compound, symmetry, case, theory, remark, result, experimental value
GeSi4C4Sn, I-4, -, r2SCAN+D3(BJ), -, electron effective mass 0.28 m_e, -
Ag8Si, I4/mmm, -, GGA-PBEsol, -, DOS within ~0.2 eV of E_F 0.248 states/eV per atom, -
Mg2Si, Pnma, +0.8% uniaxial strain along [001], r²SCAN, -, longest center-to-vertex distance in the Si coordination polyhedron 3.076 Å; average lateral strain -0.163 %, -
Sc4ZrFe5, P4/mmm, -, r2SCAN+rVV10, -, spin polarization P close to the Fermi level -59.99 %; maximum local spin moment 2.688 Bohr magnetons, -
SrCuSeF, P4/nmm, +0.75% biaxial strain in the (001) plane, RS-DDH, -, computed electronic band gap 2.58 eV, "SrCuSeF (P4/nmm): optical gap = 2.8 eV (at an unstated temperature, by optical transmission, on a film)"
InAlSb2, P3m1, -, HSE06@PBE, -, computed electronic band gap 0.94 eV, -
HfSn4Se10, P-3m1, -, HSE06+D3, -, volume 26.4 A^3/atom, -
AuCN, P6mm, -, r2SCAN+D3(BJ), -, electron effective mass 0.21 m_e, -
ZnP2, R3m, -0.5% biaxial strain parallel to (11-20), GGA-PBEsol, -, DOS within ~0.2 eV of E_F 0.307 states/eV per atom; avg. Fermi velocity v_F 9.849 10⁵ m/s; energy relative to the unstrained structure 0.430 meV/atom; direction-averaged in-plane stress σ_ip (positive for tension) -0.820 GPa, -
Cd3MgS2Te2, Pmm2, -, PET-MAD-S 1.6 (machine-learned potential), without LO-TO splitting, highest-frequency Γ mode without LO–TO splitting 310 cm-1, -
Y2CoIr2Pd, C2/m, -, MACE-MPA-0 (machine-learned potential), not the ground state, ΔH_f -0.64 eV/atom, -
SnGeSeTe, R3m, -, GGA-PBEsol, -, C33 56.01 GPa; C44 39.63 GPa; ν_H 0.228; polycrystalline longitudinal sound velocity 3.667 km/s; v_t (polycrystal) 2.176 km/s; Debye temperature (elastic) 241.1 K, -
rock-salt ScSb, Fm-3m, -, HSE, -, computed electronic band gap 0.00 eV, -
montroydite (HgO), Pnma, uniaxial [100] strain of +0.75%, r2SCAN+rVV10, -, computed electronic band gap 1.29 eV, unstrained HgO (Pnma): band gap = 2.2 eV (at an unstated temperature)
Cd2SnSiAs4, Ama2, -, r²SCAN, -, energy relative to the I-4 ordering 39.13 meV/atom, -
CaPb2Te3, Immm, -, SG4, -, computed electronic band gap 1.09 eV, -
TaNb3As2P2, C2, +4.5% biaxial strain in the (001) plane, r²SCAN, -, unit-cell edge length a 5.014 Å; lattice constant b 12.13 Å; c-axis length 4.710 Å; ρ 7.787 g/cm³; ⟨d_NN⟩ 2.568 Å; min. P–1NN distance 2.545 Å, -
Li2MgI4, Cmmm, -, GGA-PBEsol, -, unit-cell edge length a 8.404 Å; lattice constant b 11.84 Å; c-axis length 4.157 Å; ρ 4.384 g/cm³; ⟨d_NN⟩ 2.924 Å, -
Pd5AuBi4, Immm, on the lattice of Pd5AuSn4, GGA-PBEsol, -, DOS within ~0.2 eV of E_F 0.431 states/eV per atom, -
Ba4AlInSn2Bi2, Pm, -, GGA-PBEsol, -, DOS within ~0.2 eV of E_F 0.151 states/eV per atom, -
Fe2CoPd, Cmmm, -, r²SCAN, -, DOS within ~0.2 eV of E_F 0.540 states/eV per atom; spin polarization P close to the Fermi level -54.67 %; maximum local spin moment 3.058 Bohr magnetons, -
Cu2HgGeSe2Te2, C2, -, MACE-MPA-0 (machine-learned potential), -, volume 27.0 A^3/atom, -
SrPd6Bi, Cmmm, -, r²SCAN, -, DOS within ~0.4 eV of E_F 0.397 states/eV per atom, -
TiAu2, I4/mmm, shear strain of +2.4% between the [100] and [001] directions, MACE-MPA-0 (machine-learned potential), -, energy relative to the unstrained structure 2.235 meV/atom; shear stress 1.734 GPa, -
TaV3Co4Ge4, Cm, -, HSE12, doubtful: it includes the strain energy of another functional's geometry, energy relative to the Pm ordering 3.901 meV/atom, -
HfTa2S2Se4, P3m1, +1.5% biaxial strain in the (0001) plane, r2SCAN+D3(BJ), -, computed electronic band gap 0.00 eV, -
V4O9, Pnma, -, r²SCAN, -, net magnetization 0.15 Bohr magnetons per atom, -
Al4ZrTi2O12, R-3, "+3% uniaxial strain along [11-20], other dimensions held", HSE, -, computed minimum direct band gap 4.786 eV, -
V2MoS4Se2, P3m1, -, HSE, -, DOS within ~0.2 eV of E_F 0.055 states/eV per atom; spin polarization P close to the Fermi level 11.80 %; maximum local spin moment 1.176 Bohr magnetons, -
CH4N2S, P21212, -, TASK, doubtful, m_h* (harmonic average over directions) 2.091 m_e, -
TiMnIrGe, F-43m, -, MS2, -, m_h* (harmonic average over directions) 0.375 m_e, -
Tl3SeO4F, I4/mcm, -, DFT-LDA, -, volume 17.5 A^3/atom, -